Simulation summary

PbHgTe<sub>2</sub>, sheet by r2SCAN+D3(BJ) → unit-cell edge length a 4.551 angstrom, mean nearest-neighbour (NN) spacing 2.889 angstrom, separation of the outermost nuclei along the surface normal 5.368 angstrom
InSe, sheet by r2SCAN+rVV10 → electron affinity χ 4.2 eV
CsLuSeS (space group P2/m), 1 + 1 superlattice by DFT-r2SCAN → orientationally averaged effective hole mass (harmonic average) 0.474 m0
trigonal Co<sub>2</sub>Cu<sub>2</sub>AlIn (space group P3m1, #156), 2 + 2 superlattice by DFT-PBE → enthalpy of formation 0.2 eV per atom
infinite-layer CaFeO<sub>2</sub> (space group P4/mmm, #123) by DFT-PBEsol → calculated density 4.678 g cm⁻³, mean nearest-neighbour (NN) spacing 2.038 angstrom, unit-cell edge length a 3.788 angstrom, c 3.164 angstrom, mean nearest-neighbour (NN) distance of calcium for a coordination number of 8 2.468 angstrom; vs experiment: a = 3.891, c = 3.354 Å (diffraction)
Bi<sub>2</sub>Se<sub>2</sub>Te, sheet, two layers, parallel, Se over Se by DFT-r2SCAN → electron affinity χ 4.7 eV
cubic RbCl (space group Pm-3m, #221) by PET-OMAD-S (machine-learned potential) → volume per atom 29 Å3/atom; vs experiment: RbCl (Fm-3m): volume = 35.60 Å³/atom (diffraction)
SiSSe, sheet, two layers, parallel, Se over Se by DFT (LDA) (remark: doubtful) → ionization energy 6.0 eV
trigonal HfZrS<sub>2</sub>Se<sub>2</sub> (space group P3m1, #156), 1 + 1 superlattice by rev-vdW-DF2 → elastic stiffness constant C<sub>44</sub> 12.28 GPa
orthorhombic Pd<sub>2</sub>Fe<sub>2</sub>CoPtNi<sub>2</sub> (space group Pmmm, #47), 1 + 1 superlattice by DFT-r2SCAN → magnetic moment 1.4 μB/atom
cubic ScAg<sub>2</sub>Al (space group Fm-3m, #225) by DFT-PBE (remark: doubtful: it includes the strain energy of another functional's geometry) → enthalpy of formation -0.3 eV per atom
Cd3STeSe (space group Pmm2), 2 + 2 superlattice by DFT-PBEsol → effective mass of electrons 0.06 m0
BiSbSeTe<sub>2</sub>, sheet, two layers, parallel, Te over Sb by PBE+D3 (remark: doubtful) → electron affinity χ 4.4 eV
InGaS<sub>2</sub>, sheet by HSE06@PBE (remark: doubtful) → electron affinity χ 3.9 eV
ScSbSeTe<sub>2</sub>, sheet by r2SCAN+rVV10 (remark: doubtful) → ionization energy 6.0 eV
Sn2SiGe (space group P2/c), 2 + 2 superlattice by GFN1-xTB (tight binding) → volume per atom 28 Å3/atom
monoclinic SnPtSe<sub>2</sub>S<sub>2</sub> (space group Cm, #8), 1 + 1 superlattice by DFT-PBEsol (remark: doubtful: it includes the strain energy of another functional's geometry) → enthalpy of formation -0.4 eV per atom
hexagonal TiWSe<sub>4</sub> (space group P-6m2, #187) by DFT-r2SCAN → near-Fermi-level density of states (DOS, window half-width ≈ 0.4 eV) 0.286 states/eV per atom
MnP-type PdGe (space group Pnma, #62) by PET-OMAD-S (machine-learned potential) → enthalpy of formation -0.5 eV per atom
HfSSe (space group P3m1) by rev-vdW-DF2 → elastic stiffness constant C<sub>44</sub> 12.52 GPa
rock-salt HfN by DFT-PBE → near-Fermi-level density of states (DOS, window half-width ≈ 0.4 eV) 0.282 states/eV per atom
tetragonal NiPdAgSn (space group P4/nmm, #129), 1 + 1 superlattice by DFT-PBEsol → volume per atom 15 Å3/atom
orthorhombic TiVGe<sub>2</sub>Si<sub>2</sub> (space group F222, #22), 1 + 1 superlattice by SevenNet-l3i5 (machine-learned potential) → enthalpy of formation -0.4 eV per atom
orthorhombic La<sub>2</sub>PbSn<sub>5</sub> (space group Pmmm, #47) by PET-OMat-S (machine-learned potential) → volume per atom 28 Å3/atom
InGaSe<sub>2</sub>, sheet, two layers, turned 180°, Se over a hollow by HSEsol → calculated direct band gap 1.768 eV
MoSiC2 (space group P63mc) by WC → calculated energy gap 0.0 eV
monoclinic AlGaNP (space group Pm, #6), 1 + 1 superlattice by DFT-PBE → enthalpy of formation -0.4 eV per atom
hexagonal Mn<sub>2</sub>CuCoGe<sub>2</sub> (space group P-6m2, #187) by DFT-PBE → volume per atom 13 Å3/atom
BiSbSe<sub>3</sub>, sheet, two layers, parallel, Se over Sb by PBE+D3(BJ) → adhesion energy between the two layers 0.344 J/m²
monoclinic HfZrCoP (space group Pm, #6), 1 + 1 superlattice by DFT-PBE → calculated density 9.085 g cm⁻³, mean nearest-neighbour (NN) spacing 2.479 angstrom, unit-cell edge length a 5.224 angstrom, lattice parameter b 3.619 angstrom, c 7.399 angstrom, β angle of the conventional unit cell 110.0 deg
orthorhombic MgGeAsP (space group I2<sub>1</sub>2<sub>1</sub>2<sub>1</sub>, #24), 1 + 1 superlattice by DFT-PBEsol → volume per atom 23 Å3/atom
WS<sub>2</sub>, sheet, two layers, parallel, S over W by PBE+D3(BJ) (remark: doubtful) → ionization energy 5.3 eV